BiB2O4F in #145, Zn replacing B (next to 1 F and 3 O), site fraction 1/6 | PBE0 | calculated widest gap near the Fermi level: 3.264 eV | calculated gap between filled and empty levels: 2.542 eV | net spin moment of the cell: 1 μB | largest spin moment on one atom: 0.578 μB [experiment: undoped BiB2O4F (P32): band gap 4.43 eV (powder, 295 K, UV-Vis diffuse reflectance)]
Ru2AlSi in P4/mmm, No. 123, platinum substituting for ruthenium (Pt_Ru), 1 in every 16 substituted | rMS-RPBEl (remark: doubtful: it includes the strain energy of another functional's geometry) | substitution energy: -0.7 eV